Relaxed structures from a DFT study of interstitial Si in ZnS (F-43m)

They can include metastable forms and reference structures, such as a clean host or a free molecule. Learned potentials proposed many of the starting structures, and made any amorphous part.

A periodic cell (S27SiZn27, charge -1, atomic moments summing to 0.5 μB), relaxed in r2SCAN with forces of up to 0.18 eV/Å left:
55
Lattice="-8.0852 0 8.0852 0 8.0852 8.0852 -8.0852 8.0852 0" pbc="T T T"
Zn -8.09 8.125 0.057
Zn -2.723 5.394 2.728
Zn -10.78 8.101 2.742
Zn -5.411 8.13 2.848
Zn -8.08 10.775 2.798
S -6.829 6.579 3.967
S -4.1 4.051 4.06
S -9.484 9.434 4.098
Zn -8.085 2.697 5.415
Zn -2.741 2.728 5.41
Zn -10.784 5.372 5.439
Zn -5.444 5.424 5.417
Zn -8.194 7.985 5.361
Zn -13.466 8.117 5.424
Zn -2.763 8.138 5.398
S -6.034 9.1 5.378
S -9.575 12.289 6.702
S -6.744 4.022 6.787
S -9.476 6.646 6.813
S -4.117 6.791 6.765
S -12.118 9.439 6.791
Si -7.079 9.2 7.206
Zn -8.165 11.018 7.929
Zn -13.48 5.443 8.132
Zn -2.794 5.508 8.085
Zn -10.758 8.094 8.14
Zn -2.709 10.737 8.137
Zn -13.476 10.786 8.143
Zn -8.098 5.342 8.165
Zn -5.488 8.003 8.3
S -9.347 9.446 9.383
S -6.753 12.144 9.406
S -12.11 12.155 9.443
S -9.462 14.842 9.448
S -9.464 3.993 9.504
S -12.144 6.764 9.487
S -14.822 9.443 9.51
S -4.039 9.402 9.501
S -6.779 6.572 9.614
Zn -10.587 10.861 10.629
Zn -8.136 13.416 10.72
Zn -8.102 8.086 10.791
Zn -5.422 10.792 10.764
Zn -13.435 13.441 10.866
S -11.835 9.508 11.9
S -9.476 6.77 12.146
S -6.742 9.429 12.147
S -9.422 12.137 12.162
S -14.869 12.213 12.18
S -12.114 14.817 12.192
Zn -13.185 11.064 13.209
Zn -8.122 5.488 13.5
S -9.441 9.428 14.85
S -12.116 12.137 14.893
S -14.828 14.862 14.86

A periodic cell (S27SiZn27, charge -2), relaxed in r2SCAN with forces of up to 0.16 eV/Å left:
55
Lattice="-8.0852 0 8.0852 0 8.0852 8.0852 -8.0852 8.0852 0" pbc="T T T"
Zn -2.776 2.762 0.087
Zn -8.147 8.082 0.115
Zn -5.476 5.599 0.38
Zn -5.484 2.715 2.789
Zn -3.067 5.599 2.788
S -5.513 6.438 2.827
Zn -10.794 8.111 2.753
S -9.484 9.553 4.04
S -4.116 3.971 4.18
Si -7.032 6.458 4.341
Zn -7.773 8.422 5.088
Zn -2.712 2.755 5.416
Zn -10.796 5.393 5.495
Zn -0.055 5.473 5.45
Zn -13.497 8.095 5.469
Zn -2.801 8.079 5.46
Zn -5.569 5.267 5.6
S -9.197 6.726 6.506
S -12.107 9.469 6.736
S -4.114 6.702 6.813
S -6.722 9.559 6.793
S -9.465 12.168 6.779
S -6.854 3.852 6.938
Zn -10.392 8.212 7.707
Zn -8.187 5.39 8.1
Zn -2.737 5.435 8.126
Zn -5.441 8.113 8.1
Zn -8.098 10.844 8.112
Zn -13.48 10.723 8.156
S -11.667 6.932 8.981
S -9.42 9.473 9.418
S -9.563 4.146 9.519
S -6.798 6.747 9.454
S -4.112 9.436 9.509
S -14.893 9.479 9.508
S -12.169 12.125 9.478
S -6.873 12.067 9.521
S -9.509 14.788 9.505
Zn -13.022 8.433 10.336
Zn -8.159 2.837 10.784
Zn -5.42 5.444 10.809
Zn -8.158 8.096 10.807
Zn -10.848 10.726 10.783
Zn -8.312 13.364 10.973
S -9.53 6.766 12.17
S -6.814 9.39 12.212
S -12.185 9.482 12.203
S -14.862 12.207 12.179
S -12.147 14.83 12.192
S -9.638 11.938 12.25
Zn -8.187 10.72 13.578
Zn -13.463 10.927 13.554
S -9.551 9.392 14.949
S -14.858 14.85 14.931
S -12.206 12.237 14.966

A periodic cell (S27SiZn27), relaxed in r2SCAN with forces of up to 0.20 eV/Å left:
55
Lattice="-8.0852 0 8.0852 0 8.0852 8.0852 -8.0852 8.0852 0" pbc="T T T"
Zn -7.95 5.51 2.511
Zn -0.127 2.69 2.619
Zn -2.755 5.409 2.668
S -4.08 4.049 4.033
S -6.745 6.776 4.01
S -9.493 9.419 4.029
Zn -8.07 8.153 5.334
Zn -5.63 10.636 5.308
Zn -2.738 2.707 5.384
Zn -5.422 5.415 5.368
Zn -0.087 5.379 5.367
Zn -13.484 8.047 5.436
Zn -2.765 8.063 5.361
Zn -9.667 5.163 5.699
S -6.772 4.059 6.733
S -4.086 6.736 6.741
S -12.157 9.433 6.735
S -9.469 12.105 6.742
S -6.825 9.388 6.801
S -9.221 6.951 6.922
Zn -2.828 10.827 8.032
Zn -5.416 2.705 8.07
Zn -2.732 5.388 8.057
Zn -5.429 8.07 8.11
Zn -10.805 8.178 8.14
Zn -8.167 10.764 8.148
Zn -5.552 13.616 8.102
Zn -8.011 5.427 8.193
S -9.52 4.068 9.355
S -12.168 6.751 9.382
S -14.895 9.449 9.384
S -4.054 9.387 9.45
S -12.171 12.14 9.39
S -6.705 12.107 9.375
S -9.471 14.845 9.387
S -6.721 6.746 9.534
S -9.542 9.502 9.536
Zn -13.523 8.101 10.706
Zn -8.145 8.137 10.774
Zn -5.405 10.777 10.768
Zn -13.496 13.419 10.823
Zn -10.812 16.118 10.802
Zn -10.937 11.014 11.025
S -8.957 12.007 11.825
S -9.488 6.737 12.102
S -6.665 9.348 12.118
S -12.227 9.355 12.122
S -14.973 12.088 12.082
S -12.161 14.75 12.215
Si -11.646 12.588 13.043
Zn -7.988 10.695 13.436
S -9.536 9.511 14.742
S -14.957 14.869 14.797
S -12.61 11.978 14.967
Zn -8.211 8.177 16.111

A periodic cell (S64SiZn64, charge +2), relaxed in r2SCAN:
129
Lattice="-10.7802 0 10.7802 0 10.7802 10.7802 -10.7802 10.7802 0" pbc="T T T"
Zn -2.684 2.685 0.063
Zn -0.062 2.685 2.685
Zn -5.397 2.753 2.684
Zn -8.06 5.448 2.695
Zn -8.089 10.705 2.676
Zn -2.842 0.076 2.842
Zn -10.884 7.971 3.058
S -4.03 4.077 4.032
S -6.729 6.801 4.016
S -9.459 9.439 4.068
S -12.133 12.133 4.057
Zn -8.037 2.8 5.306
Zn -5.404 0.065 5.405
Zn -2.683 2.752 5.397
Zn -5.366 5.454 5.366
Zn -8.081 8.097 5.41
Zn -10.805 10.79 5.438
Zn -5.39 10.774 5.39
Zn -8.096 13.447 5.395
Zn -10.766 5.3 5.505
S -6.707 4.103 6.709
S -9.433 6.744 6.74
S -4.016 6.801 6.73
S -12.146 9.424 6.742
S -6.743 9.445 6.744
S -14.795 12.167 6.726
S -9.445 12.127 6.756
S -12.108 14.872 6.761
Zn -7.838 0.217 7.841
Zn -5.304 2.8 8.039
Zn -10.678 2.7 8.06
Zn -13.472 5.377 8.104
Zn -8.066 5.428 8.069
Zn -2.699 5.444 8.057
Zn -16.148 8.093 8.083
Zn -10.782 8.095 8.087
Zn -5.41 8.097 8.081
Zn -2.675 10.706 8.09
Zn -13.47 10.801 8.081
Zn -8.097 10.78 8.098
Zn -5.394 13.448 8.096
Zn -10.783 13.481 8.095
S -9.415 4.066 9.416
S -12.127 6.737 9.425
S -6.737 6.744 9.437
S -14.807 9.439 9.419
S -9.437 9.431 9.439
S -12.127 12.14 9.436
S -6.755 12.129 9.446
S -17.413 12.207 9.378
S -9.437 14.841 9.438
S -14.775 14.892 9.442
S -4.069 9.441 9.46
S -12.073 17.7 9.52
Zn -8.059 2.699 10.678
Zn -18.752 8.134 10.725
Zn -16.116 10.822 10.74
Zn -5.504 5.299 10.769
Zn -16.136 5.382 10.766
Zn -10.763 5.428 10.765
Zn -13.457 8.102 10.772
Zn -8.086 8.095 10.784
Zn -10.776 10.79 10.778
Zn -5.438 10.791 10.806
Zn -13.461 13.494 10.78
Zn -8.094 13.482 10.784
Zn -10.78 16.143 10.78
Zn -3.066 7.97 10.884
Zn -11.183 19.351 11.175
S -20.255 12.005 11.94
S -12.102 4.046 12.103
S -14.803 6.741 12.106
S -9.422 6.737 12.13
S -12.118 9.442 12.122
S -6.74 9.424 12.148
S -17.474 9.464 12.092
S -14.807 12.149 12.121
S -9.434 12.141 12.129
S -4.057 12.134 12.134
S -17.589 14.737 12.142
S -12.133 14.857 12.135
S -6.759 14.873 12.109
S -9.518 17.699 12.072
S -15.014 17.336 12.21
S -12.738 19.708 12.736
Zn -16.119 8.111 13.449
Zn -13.463 5.409 13.465
Zn -8.103 5.376 13.474
Zn -10.77 8.101 13.46
Zn -13.451 10.806 13.457
Zn -8.079 10.801 13.471
Zn -16.189 13.435 13.484
Zn -10.776 13.495 13.464
Zn -13.525 16.113 13.527
Zn -16.223 18.852 13.535
S -12.104 6.74 14.806
S -9.417 9.439 14.81
S -14.805 9.462 14.807
S -17.562 12.082 14.804
S -12.117 12.151 14.811
S -6.724 12.167 14.797
S -20.223 14.763 14.792
S -9.438 14.893 14.777
S -14.864 14.753 14.865
S -17.552 17.471 14.851
S -14.927 20.202 14.928
S -12.206 17.337 15.014
Zn -10.765 5.381 16.138
Zn -13.448 8.111 16.121
Zn -10.738 10.822 16.118
Zn -8.082 8.093 16.15
Zn -13.483 13.436 16.191
Zn -16.189 16.142 16.19
Zn -13.533 18.852 16.222
S -9.376 12.207 17.416
S -12.091 9.465 17.476
S -17.526 14.78 17.527
S -20.191 17.506 17.506
S -17.465 20.195 17.467
S -14.803 12.082 17.563
S -12.14 14.739 17.589
S -14.849 17.471 17.552
Zn -10.726 8.134 18.753
Zn -18.854 16.151 18.855
S -19.941 20.402 19.942
S -14.79 14.763 20.224
S -17.503 17.506 20.191
S -11.941 12.006 20.258
Si -21.305 21.457 21.306

A periodic cell (S64SiZn64, charge +4), relaxed in r2SCAN:
129
Lattice="-10.7802 0 10.7802 0 10.7802 10.7802 -10.7802 10.7802 0" pbc="T T T"
Zn -2.752 2.774 0.092
Zn -5.409 2.707 2.716
Zn -2.711 5.421 2.709
Zn -8.044 10.751 2.745
Zn -0.093 2.773 2.751
Zn -7.948 5.23 2.845
Zn -2.883 0.171 2.882
Zn -10.632 7.983 2.956
S -4.044 4.043 4.044
S -6.737 6.753 4.05
S -9.403 9.472 4.098
S -12.119 12.124 4.067
Zn -5.393 0.001 5.393
Zn -8.071 2.704 5.383
Zn -2.717 2.705 5.408
Zn -10.781 5.383 5.428
Zn -5.394 5.383 5.391
Zn -13.478 8.087 5.439
Zn -8.062 8.078 5.442
Zn -8.089 13.477 5.406
Zn -10.796 10.79 5.463
S -6.743 4.044 6.743
S -9.441 6.744 6.741
S -4.052 6.752 6.735
S -6.741 9.453 6.739
S -14.826 12.121 6.741
S -9.425 12.129 6.745
S -12.107 14.81 6.734
S -12.133 9.427 6.753
Zn -7.904 0.171 7.903
Zn -2.85 5.226 7.939
Zn -10.692 2.775 8.032
Zn -2.744 10.75 8.043
Zn -5.384 2.703 8.071
Zn -13.465 5.402 8.101
Zn -8.076 5.421 8.075
Zn -16.128 8.089 8.087
Zn -10.778 8.092 8.103
Zn -5.445 8.078 8.059
Zn -13.474 10.783 8.092
Zn -8.1 10.774 8.1
Zn -10.792 13.431 8.085
Zn -5.405 13.478 8.089
Zn -8.075 16.151 8.076
S -9.435 4.079 9.435
S -12.133 6.746 9.434
S -6.74 6.744 9.442
S -14.815 9.427 9.434
S -9.436 9.434 9.437
S -4.1 9.473 9.402
S -17.498 12.121 9.448
S -12.129 12.119 9.438
S -6.745 12.129 9.425
S -9.402 14.778 9.402
S -12.145 17.47 9.424
S -14.834 14.808 9.459
Zn -2.97 7.976 10.627
Zn -8.033 2.773 10.69
Si -10.782 0.12 10.783
Zn -16.141 5.386 10.784
Zn -10.783 5.443 10.783
Zn -5.431 5.38 10.781
Zn -13.464 8.093 10.787
Zn -8.103 8.092 10.778
Zn -16.107 10.785 10.775
Zn -10.784 10.769 10.784
Zn -5.463 10.791 10.796
Zn -13.483 13.43 10.776
Zn -8.085 13.431 10.791
Zn -10.782 15.883 10.782
Zn -10.79 18.726 10.783
Zn -18.618 7.998 10.923
S -20.3 12.092 12.045
S -12.002 20.346 12.006
S -12.131 4.079 12.131
S -14.826 6.745 12.124
S -9.433 6.746 12.133
S -12.131 9.435 12.131
S -6.753 9.427 12.133
S -14.823 12.127 12.141
S -9.438 12.119 12.129
S -4.068 12.125 12.119
S -17.536 14.803 12.138
S -6.737 14.812 12.108
S -9.424 17.472 12.139
S -17.472 9.47 12.167
S -12.164 14.78 12.163
S -14.835 17.504 12.15
Zn -8.102 5.402 13.464
Zn -16.123 8.077 13.504
Zn -10.787 8.093 13.463
Zn -5.439 8.087 13.478
Zn -13.468 10.775 13.468
Zn -8.092 10.783 13.474
Zn -10.777 13.43 13.482
Zn -16.162 13.477 13.476
Zn -13.492 16.147 13.493
S -12.124 6.744 14.825
S -9.434 9.427 14.815
S -14.828 9.452 14.827
S -17.531 12.143 14.816
S -12.142 12.127 14.823
S -6.741 12.121 14.826
S -20.208 14.805 14.812
S -14.829 14.821 14.83
S -9.461 14.807 14.834
S -17.525 17.499 14.822
S -12.149 17.507 14.833
S -14.83 20.176 14.83
Zn -10.784 5.383 16.137
Zn -13.506 8.076 16.121
Zn -8.087 8.088 16.127
Zn -10.774 10.786 16.105
Zn -16.174 10.791 16.173
Zn -13.476 13.477 16.162
Zn -16.173 16.17 16.173
S -12.167 9.47 17.47
S -14.815 12.143 17.532
S -9.449 12.123 17.498
S -17.518 14.824 17.519
S -12.138 14.805 17.535
S -20.196 17.508 17.512
S -14.822 17.499 17.525
S -17.518 20.178 17.518
Zn -10.934 7.984 18.607
S -14.813 14.807 20.209
S -17.515 17.511 20.197
S -12.045 12.091 20.3
S -20.342 20.342 20.34

A periodic cell (S64SiZn64), relaxed in r2SCAN:
129
Lattice="-10.7802 0 10.7802 0 10.7802 10.7802 -10.7802 10.7802 0" pbc="T T T"
Zn -5.39 2.698 2.694
Zn -8.083 5.396 2.697
Zn -5.381 8.094 2.722
Zn -2.812 5.517 2.756
Zn -0.218 3.041 2.911
Zn -7.897 10.754 2.883
S -12.111 12.13 4.016
S -4.053 4.043 4.057
S -6.728 6.734 4.051
S -9.424 9.392 4.082
Zn -8.085 2.698 5.39
Zn -2.7 2.688 5.388
Zn -10.778 5.39 5.395
Zn -5.381 5.394 5.396
Zn -0.012 5.43 5.438
Zn -13.476 8.088 5.389
Zn -8.057 8.093 5.397
Zn -10.751 10.781 5.386
Zn -8.066 13.479 5.436
S -6.72 4.043 6.724
S -4.036 6.742 6.743
S -9.448 6.792 6.698
S -6.718 9.445 6.743
S -12.131 9.455 6.723
S -14.824 12.127 6.734
S -9.427 12.126 6.746
S -12.13 14.81 6.733
Zn -8.02 5.517 7.965
Zn -0.029 8.027 8.03
Zn -10.757 2.708 8.111
Zn -5.389 2.688 8.077
Zn -13.473 5.396 8.087
Zn -2.703 5.373 8.075
Zn -16.171 8.088 8.084
Zn -10.788 8.111 8.075
Zn -5.368 8.111 8.088
Zn -13.475 10.786 8.084
Zn -8.075 10.782 8.092
Zn -10.778 13.476 8.087
Zn -8.077 16.171 8.093
S -9.398 4.227 9.246
S -12.138 6.769 9.421
S -6.706 6.763 9.427
S -9.426 9.432 9.435
S -4.031 9.445 9.43
S -14.836 9.455 9.428
S -17.542 12.132 9.448
S -12.125 12.126 9.434
S -6.73 12.131 9.437
S -14.825 14.81 9.428
S -9.43 14.82 9.432
S -12.139 17.489 9.418
Zn -7.866 3.042 10.56
Zn -2.749 8.025 10.747
Zn -10.888 21.296 10.672
Zn -13.449 2.708 10.803
Zn -16.164 5.39 10.782
Zn -10.796 5.408 10.76
Zn -5.341 5.429 10.765
Zn -13.484 8.111 10.772
Zn -8.084 8.078 10.783
Zn -16.174 10.78 10.809
Zn -10.777 10.78 10.783
Zn -5.386 10.782 10.782
Zn -13.472 13.476 10.781
Zn -8.082 13.476 10.781
Zn -10.778 16.17 10.781
S -9.81 2.661 11.748
S -9.43 6.718 12.128
S -14.862 6.792 12.112
S -17.477 9.392 12.136
S -12.123 9.432 12.134
S -6.736 9.43 12.127
Si -20.197 11.467 12.141
S -14.813 12.126 12.133
S -9.431 12.127 12.129
S -4.04 12.135 12.125
S -12.127 14.82 12.129
S -6.735 14.825 12.129
S -14.825 17.508 12.149
S -9.432 17.516 12.127
S -12.237 20.089 12.139
S -12.31 4.228 12.159
S -17.408 14.891 12.16
Zn -2.703 10.773 13.443
Zn -10.776 8.078 13.476
Zn -5.389 8.09 13.481
Zn -13.467 10.782 13.484
Zn -8.085 10.78 13.475
Zn -16.123 13.479 13.493
Zn -10.778 13.477 13.478
Zn -18.863 16.162 13.476
Zn -13.466 16.171 13.483
Zn -10.781 18.857 13.482
S -14.815 9.444 14.841
S -9.432 9.43 14.824
S -12.123 12.131 14.83
S -6.737 12.128 14.822
S -14.799 14.831 14.844
S -9.43 14.825 14.825
S -17.513 17.518 14.826
S -12.127 17.512 14.835
S -14.819 20.221 14.824
S -12.131 6.763 14.853
S -17.418 12.171 14.921
S -20.179 14.891 14.93
Zn -13.471 8.11 16.191
Zn -8.077 8.092 16.17
Zn -16.105 10.796 16.235
Zn -10.777 10.782 16.174
Zn -5.392 10.781 16.166
Zn -13.454 13.49 16.189
Zn -16.166 16.175 16.174
S -12.129 9.446 17.528
S -9.434 12.135 17.519
S -17.496 14.831 17.541
S -12.115 14.829 17.534
S -20.19 17.509 17.514
S -14.819 17.523 17.52
S -17.514 20.223 17.52
S -14.785 12.152 17.555
Zn -13.446 10.812 18.894
Zn -8.114 10.775 18.857
Zn -16.152 13.489 18.886
S -20.198 20.091 20.104
S -12.101 12.12 20.239
S -14.806 14.828 20.225
S -17.504 17.511 20.213
Zn -18.856 18.856 21.558

A periodic cell (S64SiZn64, charge -2), relaxed in r2SCAN:
129
Lattice="-10.7802 0 10.7802 0 10.7802 10.7802 -10.7802 10.7802 0" pbc="T T T"
Zn -2.894 2.857 0.092
Zn -0.398 0.416 0.429
Zn -5.404 2.74 2.699
Zn -10.744 8.05 2.702
Zn -13.456 10.789 2.691
Zn -8.112 10.805 2.773
Zn -0.099 2.884 2.921
S -4.054 4.082 4.048
S -6.75 6.759 4.035
S -9.447 9.406 4.087
S -12.178 12.142 4.099
Zn -5.234 0.033 5.241
Zn -2.703 2.753 5.406
Zn -5.411 5.429 5.388
Zn -8.104 8.058 5.419
Zn -10.787 10.789 5.398
Zn -5.41 10.805 5.397
S -6.722 4.054 6.715
S -4.055 6.756 6.734
S -12.116 9.412 6.739
S -6.751 9.426 6.747
S -14.771 12.134 6.7
S -9.436 12.143 6.743
S -12.127 14.861 6.742
S -9.435 6.689 6.755
Zn -5.306 2.742 8.04
Zn -8.12 5.308 8.116
Zn -2.696 5.43 8.088
Zn -10.779 8.052 8.089
Zn -5.423 8.058 8.1
Zn -13.468 10.773 8.078
Zn -8.089 10.787 8.087
Zn -2.786 10.796 8.104
Zn -10.78 13.51 8.084
S -17.335 12.112 9.28
S -12.113 6.697 9.437
S -6.761 6.693 9.433
S -14.793 9.401 9.415
S -9.432 9.42 9.431
S -4.091 9.401 9.449
S -12.116 12.13 9.42
S -6.741 12.138 9.435
S -14.789 14.846 9.424
S -9.425 14.849 9.422
S -12.142 17.533 9.408
S -9.444 3.971 9.457
S -9.614 0.539 9.691
Zn -16.168 10.779 10.733
Zn -18.989 13.114 10.674
Zn -10.769 5.331 10.779
Zn -16.207 5.458 10.784
Zn -13.462 8.062 10.765
Zn -8.09 8.057 10.781
Zn -2.704 8.062 10.763
Zn -18.884 8.214 10.771
Zn -10.781 10.778 10.777
Zn -5.399 10.786 10.79
Zn -13.47 13.479 10.774
Zn -8.09 13.501 10.773
Zn -16.213 16.099 10.791
Zn -10.77 16.229 10.759
S -17.569 14.697 12.05
S -9.434 6.703 12.122
S -14.852 6.786 12.145
S -12.121 9.418 12.119
S -6.738 9.411 12.123
S -14.807 12.12 12.109
S -9.422 12.123 12.115
S -12.102 14.826 12.099
S -6.742 14.846 12.122
S -14.826 17.47 12.102
S -9.406 17.526 12.124
S -12.185 4.097 12.186
S -17.514 9.514 12.179
S -4.088 12.132 12.179
S -12.149 20.169 12.162
S -20.294 12.308 12.546
Zn -16.177 13.474 13.446
Zn -18.833 16.093 13.407
Zn -13.507 5.473 13.502
Zn -10.77 8.067 13.467
Zn -16.204 8.152 13.482
Zn -13.475 10.786 13.465
Zn -8.08 10.771 13.473
Zn -10.78 13.475 13.466
Zn -13.461 16.148 13.463
Zn -8.099 16.196 13.46
Zn -16.156 18.827 13.452
S -14.732 20.156 14.742
S -12.151 6.789 14.848
S -9.414 9.398 14.801
S -14.845 9.469 14.821
S -12.118 12.118 14.801
S -6.701 12.127 14.78
S -14.797 14.787 14.806
S -9.426 14.837 14.785
S -17.496 17.447 14.755
S -12.092 17.463 14.825
S -17.515 12.163 14.862
S -20.205 14.943 14.915
Zn -8.051 13.511 16.094
Zn -16.145 16.149 16.145
Zn -18.831 18.814 16.134
Zn -10.784 5.486 16.223
Zn -13.513 8.146 16.176
Zn -10.75 10.771 16.159
Zn -18.871 13.519 16.183
Zn -13.434 13.474 16.191
Zn -10.794 16.081 16.216
Zn -13.437 18.822 16.158
S -17.2 20.066 17.213
S -9.297 12.097 17.339
S -12.21 9.507 17.488
S -14.866 12.157 17.507
S -17.522 14.853 17.525
S -14.745 17.441 17.496
S -20.209 17.555 17.512
S -12.031 14.678 17.586
Zn -18.53 21.405 18.513
Zn -13.393 16.082 18.83
Zn -16.115 18.804 18.837
Zn -10.822 8.243 18.891
Zn -16.178 13.514 18.868
Zn -18.863 16.241 18.861
Zn -10.634 13.066 19.046
Si -19.868 20.123 19.847
S -14.892 14.92 20.204
S -17.49 17.534 20.207
S -12.519 12.264 20.296

A periodic cell (S64SiZn64, charge -1, atomic moments summing to 0.5 μB), relaxed in r2SCAN:
129
Lattice="-10.7802 0 10.7802 0 10.7802 10.7802 -10.7802 10.7802 0" pbc="T T T"
Zn -2.863 2.809 0.071
Zn -0.35 0.353 0.352
Zn -5.397 2.705 2.7
Zn -8.084 5.404 2.682
Zn -10.739 8.047 2.698
Zn -8.106 10.79 2.764
Zn -0.085 2.826 2.87
S -4.047 4.053 4.042
S -6.741 6.748 4.041
S -9.44 9.4 4.077
S -12.165 12.114 4.08
Zn -2.704 2.71 5.396
Zn -5.395 5.408 5.384
Zn -8.097 8.055 5.418
Zn -10.787 10.771 5.4
Zn -5.4 10.781 5.392
S -6.717 4.037 6.713
S -4.051 6.745 6.733
S -12.117 9.399 6.741
S -6.748 9.423 6.746
S -14.792 12.105 6.712
S -9.438 12.125 6.738
S -12.129 14.825 6.737
S -9.429 6.684 6.754
Zn -7.833 0.067 7.834
Zn -16.069 13.528 8.041
Zn -8.106 5.305 8.102
Zn -2.689 5.41 8.079
Zn -10.774 8.046 8.089
Zn -5.424 8.052 8.092
Zn -13.465 10.76 8.08
Zn -8.092 10.779 8.089
Zn -2.779 10.784 8.094
Zn -10.778 13.484 8.087
Zn -5.406 13.489 8.081
S -17.318 12.151 9.349
S -9.443 3.959 9.447
S -12.112 6.689 9.433
S -6.758 6.684 9.429
S -14.795 9.396 9.424
S -9.43 9.408 9.43
S -4.082 9.398 9.437
S -12.121 12.116 9.424
S -6.74 12.123 9.436
S -14.781 14.845 9.432
S -9.427 14.834 9.425
S -12.124 17.525 9.389
S -9.527 0.497 9.564
Zn -2.698 8.05 10.738
Zn -18.934 13.23 10.73
Zn -10.78 5.32 10.779
Zn -16.181 5.412 10.788
Zn -8.09 8.047 10.775
Zn -13.453 8.056 10.768
Zn -18.787 8.155 10.809
Zn -16.129 10.772 10.761
Zn -10.775 10.77 10.773
Zn -5.404 10.769 10.785
Zn -13.459 13.476 10.775
Zn -8.091 13.482 10.775
Zn -16.196 16.115 10.786
Zn -10.762 16.222 10.754
S -9.435 6.689 12.112
S -14.841 6.767 12.135
S -12.118 9.416 12.117
S -6.743 9.399 12.119
S -14.795 12.127 12.121
S -9.425 12.113 12.12
S -17.549 14.728 12.078
S -12.101 14.833 12.098
S -6.738 14.82 12.125
S -14.817 17.478 12.103
S -9.395 17.52 12.12
S -12.181 4.063 12.172
S -17.487 9.503 12.182
S -4.08 12.11 12.161
S -12.154 20.165 12.154
S -20.286 12.254 12.447
Zn -18.842 16.113 13.43
Zn -16.161 18.825 13.448
Zn -13.503 5.444 13.491
Zn -16.18 8.123 13.487
Zn -10.77 8.055 13.453
Zn -13.467 10.774 13.462
Zn -8.083 10.759 13.466
Zn -16.169 13.466 13.459
Zn -10.776 13.478 13.454
Zn -13.461 16.148 13.46
Zn -13.487 21.548 13.486
S -12.143 6.764 14.833
S -9.428 9.395 14.796
S -14.829 9.45 14.817
S -17.511 12.144 14.849
S -12.125 12.129 14.789
S -6.712 12.103 14.792
S -14.804 14.797 14.807
S -9.432 14.843 14.781
S -17.502 17.471 14.784
S -12.102 17.475 14.819
S -14.787 20.151 14.789
S -20.201 14.884 14.881
Zn -10.771 10.773 16.123
Zn -8.044 13.523 16.07
Zn -18.867 18.813 16.134
Zn -16.096 21.546 16.097
Zn -10.797 5.425 16.186
Zn -13.503 8.116 16.164
Zn -18.866 13.489 16.179
Zn -13.454 13.468 16.174
Zn -16.15 16.149 16.15
Zn -10.788 16.109 16.2
Zn -13.446 18.823 16.162
S -9.35 12.139 17.319
S -17.382 20.12 17.385
S -12.2 9.501 17.469
S -14.857 12.144 17.503
S -17.518 14.837 17.514
S -20.218 17.502 17.488
S -14.778 17.465 17.504
S -12.066 14.718 17.556
Zn -10.829 8.17 18.776
Zn -13.421 16.104 18.839
Zn -18.865 16.202 18.86
Zn -16.13 18.809 18.866
Zn -10.709 13.207 18.95
Si -19.988 20.002 19.977
S -14.875 14.874 20.194
S -17.484 17.492 20.213
S -12.439 12.232 20.276
